Calculated properties

When ordered In0.5Ga0.5S (Cm) is calculated with r2SCAN+rVV10, the cell volume per atom is 22.1 A^3/atom.
When tetragonal KN3 (I4/mcm) is calculated with GGA-PBEsol, the cell volume per atom is 16.2 A^3/atom. When it is measured, the volume is 16.62 Å³/atom (diffraction).
When chalcopyrite lithium indium selenide (I-42d) is calculated with r²SCAN, the cell volume per atom is 26.3 A^3/atom.
When cobalt monoboride (Pnma) (biaxial ε_∥ = -1.6%, (001) plane) is calculated with MACE-MPA-0 (machine-learned potential), the cell volume per atom is 7.6 A^3/atom. Measurements on unstrained CoB (Pnma) find a volume of 7.86 Å³/atom (diffraction).